DFT results

We ran PET-OMat-S (machine-learned potential) on LiCdSb [P63mc] and found that its isotropic shear modulus μ (Hill approximation) is 14.44 GPa, its modulus of elasticity (Hill average) is 36.72 GPa, its elastic stiffness coefficient c11 is 59.70 GPa, its elastic stiffness coefficient c12 is 31.88 GPa, its elastic stiffness coefficient c13 is 7.76 GPa and its elastic stiffness coefficient c33 is 40.29 GPa.
When Sr₂Ca₃Bi₂O₂ [P4̄m2, No. 115] is calculated with mBEEF, the electron band mass is 0.20 mₑ.
When potassium magnesium vanadate (KMgVO₄) [Cmcm, No. 63] is calculated with SCAN, the theoretical bandgap is 3.8 eV.
We ran SCAN+rVV10 on BaCaBiF [P4/nmm] and found that its V/N is 30 A^3/atom.
When cobalt monoboride (CoB) [Pnma, No. 62] (+1.6% equibiaxial strain in (001)) is calculated with HSE06, the V/N is 8 A^3/atom. When unstrained CoB (Pnma) is measured, the volume is 7.86 Å³/atom (diffraction).
We ran r2SCAN+rVV10 on Cd₅ZnSe₄Te₂ [P3m1, No. 156] and found that its theoretical lowest direct bandgap is 0.404 eV.
We ran HSE06 on Sn₂MoS₃Te₃ [P3m1, No. 156] and found that its electronic DOS in a window of about ±0.2 eV centered on the Fermi energy is 0.271 states/eV per atom.
We ran WC on BaCaAuSb [F4̄3m, No. 216] and found that its electron band mass is 0.13 mₑ.
When CsKScBiTe₄ [P2/m, No. 10] is calculated with r2SCAN+D3(BJ) (remark: without LO-TO splitting), the ω_max(Γ) is 209 1/cm.
When Al₄NAs₂P [P3m1, No. 156] is calculated with HSE06, the formation energy from the elements is -0.6 eV per atom.
We ran optPBE-vdW on HfZrS₂Te₂ [P3m1, No. 156] and found that its bulk modulus is 26 GPa.
We ran r2SCAN on CaTiN₂ [P4/nmm, No. 129] and found that its V/N is 13 A^3/atom. In the lab, CaTiN2 (Pmmn) shows a volume of 13.41 Å³/atom (293 K, diffraction).